Computed values

## niobium zirconium nitride (NbZr3N4) [P-6m2]
r2SCAN meta-GGA results
volume: 11.7 Å³/atom

## tungsten zirconium titanium nitride (WZrTi2N2) [Amm2], lattice fixed to that of HfZrTi2N2
LAK results
density of states within about 0.2 eV of the Fermi level: 0.534 states/eV per atom

## geikielite (magnesium titanate) [R-3], at 7.5 GPa
GGA-PBEsol results
volume: 9.8 Å³/atom
observed: MgTiO3 (R-3) at ambient pressure: volume 10.26 Å³/atom (diffraction)

## Ca4SO3 [Pm-3m]
GGA-PBE results
volume: 16.8 Å³/atom

## lithium carbide (LiC) [Immm], (001) in-plane biaxial strain of +1.6%
WC results
calculated band gap: 3.11 eV

## Ag-Cu-Ru compound AgCuRu [P3m1]
PET-OMat-S (machine-learned potential) results
elastic constant C44: 44.82 GPa
Poisson's ratio (Hill average): 0.336
longitudinal speed of sound in a polycrystal: 4.818 km/s
transverse speed of sound in a polycrystal: 2.397 km/s
elastic Debye temperature: 328.6 K

## antifluorite Li2Te [Fm-3m]
PBEsol+D3(BJ) results
volume: 21.1 Å³/atom
observed: volume 22.93 Å³/atom (diffraction)

## hexagonal diamond silicon [P63/mmc], uniaxial [11-20] strain of +1.5%
PW91 results
calculated band gap: 0.33 eV
observed: unstrained Si (4-layer polytype, P63/mmc): band gap 1.2 eV (optical transmission)

## Ti-Ta-W-Al compound TiTaWAl5 [P4/mmm]
GGA-PBEsol results
calculated band gap: 0.00 eV

## KAsS2 [R-3m]
GGA-PBEsol results
density: 3.307 g/cm³
mean distance to the nearest neighbour: 2.721 Å
lattice constant a: 3.779 Å
lattice constant c: 21.70 Å
mean distance from the As site to its 6 nearest neighbours: 2.592 Å

## A15 SnZr3
GGA-PBEsol results
density of states within about 0.2 eV of the Fermi level: 1.383 states/eV per atom

## rock-salt barium telluride [Fm-3m], at 2 GPa
GGA-PBEsol results
Poisson's ratio (Hill average): 0.294
longitudinal speed of sound in a polycrystal: 3.473 km/s
transverse speed of sound in a polycrystal: 1.875 km/s
elastic Debye temperature: 182.7 K

## W3Cu [Pm-3m]
GGA-PBEsol results
phonon-limited resistivity at 300 K: 11.7 μΩ cm

## 4H-zinc sulfide
GGA-PBEsol results
mean electron effective mass: 0.17 m_e
observed: ZnS (phase not stated): electron mass 0.28 m_e (300 K)

## L12 AgAu3 [Pm-3m]
GGA-PBEsol results
mean Fermi velocity: 9.445 10⁵ m/s
Drude plasma energy (mean over directions): 7.945 eV
resistivity times mean free path, ρλ (mean over directions): 9.602 10⁻¹⁶ Ω m²

## B1 potassium bromide
GGA-PBEsol results
Poisson's ratio (Hill average): 0.279
longitudinal speed of sound in a polycrystal: 3.090 km/s
transverse speed of sound in a polycrystal: 1.711 km/s
elastic Debye temperature: 173.9 K
observed: Poisson's ratio 0.282 (isotropic average of measured elastic constants), longitudinal speed of sound 3.075 km/s (isotropic speed), transverse speed of sound 1.695 km/s (isotropic speed), Debye temperature 177 K (rock salt)